| Compound | Symmetry | System | observed | Method | Remark | Result |
|---|---|---|---|---|---|---|
| MnCs$_4$Cl$_6$(221) surface | P4/mnc | - | - | r²SCAN+U+rVV10 | perhaps lowered by a distortion | surface energy γ 0.24 J m⁻² |
| InTiO | P-1 | - | - | r²SCAN | the magnetic order is undecided | total magnetic moment per atom 0.00 Bohr magnetons per atom |
| FeNiFr$_2$O$_4$ | R-3 | - | - | r²SCAN+U | - | volume per atom 18.9 Å³/atom |
| Bi$_6$ZnNa | R3m | - | - | r²SCAN | - | volume per atom 33.2 Å³/atom |
| NiTeSe5 | P-1 | - | - | r²SCAN+rVV10 | - | total magnetic moment per atom 0.00 Bohr magnetons per atom |
| HgAu$_2$Cs$_2$(114) surface | I4/mmm | - | - | r²SCAN | perhaps lowered by a distortion | surface energy γ 0.09 J m⁻² |
| barium gallate | Imm2 | - | - | r²SCAN | - | computed smallest direct gap 3.75 eV |
| MoAl$_2$Se$_4$ | P-1 | - | - | r²SCAN+rVV10 | the magnetic order is undecided | maximum local moment m$_{max}$ 0.23 Bohr magnetons; μ_0M_s 0.00 T; magnitude of the spin polarization at the Fermi level 0.00 %; ferromagnetic stabilization energy relative to the lowest competing magnetic order -2 meV per magnetic atom |
| silicon oxide phosphate | R-3 | - | - | HSE06 | - | computed E$_{gap}$ 7.85 eV |
| SrBa$_2$Ge$_2$ | P4/mbm | - | - | r²SCAN | - | maximum local moment m$_{max}$ 0.05 Bohr magnetons; μ_0M_s 0.00 T; magnitude of the spin polarization at the Fermi level 0.00 %; ferromagnetic stabilization energy relative to the lowest competing magnetic order -9 meV per magnetic atom |
| RhFeLa$_2$O$_6$ | P2$_1$/c | start: r²SCAN | - | G0W0@r²SCAN | - | r2SCAN+G0W0 band gap 1.98 eV; smallest same-spin direct gap from G0W0 on top of r²SCAN 2.07 eV; CBM exchange splitting ΔE$_{ex}$ (G₀W₀/r²SCAN) 0.00 eV; exchange splitting of the valence band maximum from G₀W₀ on top of r²SCAN 0.00 eV |
| NiMn$_3$Si$_4$ | P2$_1$ | - | - | r²SCAN | - | shear modulus 101 GPa; Young's modulus E 254 GPa |
| MnCrV$_4$Nb$_2$SiB$_4$ | P4/mcc | - | - | r²SCAN | - | bulk modulus K 238 GPa |
| Sr2Ca2MnFeNb2O11F | Cc | - | - | r²SCAN | - | E$_{form}$ -2.94 eV atom⁻¹ |
| orthorhombic CoSe2 | Pnnm | double counting: fixed, bands: r2scan, kelvin: 600 | - | r²SCAN+DMFT at 600 K with a fixed double counting | - | magnetic-ion contribution to the states at the poorer edge of the DMFT gap (0 if there is no gap or a wide band sets it) 0.00 % |
| Sn$_2$ZnCdSb$_4$ | I-4 | - | - | r²SCAN+rVV10 | - | volume per atom 32.7 Å³/atom |
| CdCaO$_2$ | P4/mmm | - | Cd0.5Ca0.5O (alloy, Fm-3m): optical gap = 2.83 eV | GW (G0W0@HSE06) | - | computed E$_{gap}$ 2.44 eV |
| lanthanum disilicate | C2/c | - | - | HSE06 | - | computed E$_{gap}$ 6.04 eV |
| W$_5$N$_6$ | P6$_3$/mcm | - | - | r²SCAN | - | total magnetic moment per atom 0.00 Bohr magnetons per atom |
| MnLiP | R-3m | - | - | r²SCAN | - | E$_{form}$ -0.74 eV atom⁻¹ |
| Hg$_3$CaAs$_6$O$_{18}$Br$_2$ | P1 | - | - | r²SCAN | - | ρ 5.72 g cm⁻³; formation energy ΔE$_{cp}$ relative to the most competing phases 11 meV per atom; cohesive energy (E$_{coh}$) 3.79 eV atom⁻¹ |
| FeNiSr$_2$N$_2$ | P4$_2$/mnm | - | - | r²SCAN | - | volume per atom 17.1 Å³/atom |
| HgGaTe2I | Cm | - | - | HSE06 | - | computed smallest direct gap 1.70 eV; computed band gap in the presence of spin-orbit coupling 1.47 eV |
| WSb$_2$Se$_5$ | P1 | - | - | r²SCAN+rVV10 | - | volume per atom 26.9 Å³/atom |